Task: estimate the r2SCAN meta-GGA result for SeTe2Zn3 (P3m1, trigonal).
Answer: ΔE_f -0.6 eV atom⁻¹

Task: estimate the r2SCAN meta-GGA result for Ta3W5 intermetallic (Cmmm, orthorhombic).
Answer: cell length a 6.423 Å, unit-cell edge length b 9.067 Å, lattice constant c 4.541 Å, D_calc 18.36 g/cm³ and mean NN distance 2.772 Å

Task: estimate the revPBE0 result for the strontium zirconium nitride SrZrN2 (R-3m, rhombohedral).
Answer: theoretical energy gap 1.9 eV

Q: What does DFT-LDA give for the magnesium cadmium mercury selenide MgCd2HgSe4 (I-42m, tetragonal)?
A: The ΔE_f is -0.6 eV atom⁻¹.

Task: estimate the DFT-LDA result for the magnesium bismuth oxide MgBiO3 (R-3, rhombohedral) (+1% biaxial strain parallel to (10-10)).
Answer: strain energy per atom 1.837 meV/atom and mean in-plane stress σ_∥ (positive = tensile) 2.179 GPa

Task: estimate the GGA-PBEsol result for Cd3Se2Te (C2, monoclinic).
Answer: ΔE_f -0.4 eV atom⁻¹

Q: What does GGA-PBEsol give for Al2K2P2S (C2/m, monoclinic)?
A: The B_0 is 36 GPa.

Task: estimate the GFN1-xTB (tight binding) result for 3R-MoSe2 (R3m, rhombohedral) (-2% [11-20] uniaxial strain) (remark: doubtful: it relaxed to a cell whose proportions differ from the given one's by over 8%; without LO-TO splitting).
Answer: top zone-centre optical mode 293 cm^-1
Experiment gives MoSe2 (2H, P63/mmc) a highest zone-centre phonon of 353 cm⁻¹ (few layers, film, 2 layers, 300 K, confocal Raman).